Simulation summary

chalcopyrite CuFeS₂, single point on the r2SCAN geometry; CAM-B3LYP; computed E_g^dir 4.36 eV; vs experiment: CuFeS2 (I-42d): smallest direct gap = 0.76 eV (film, spectroscopic ellipsometry)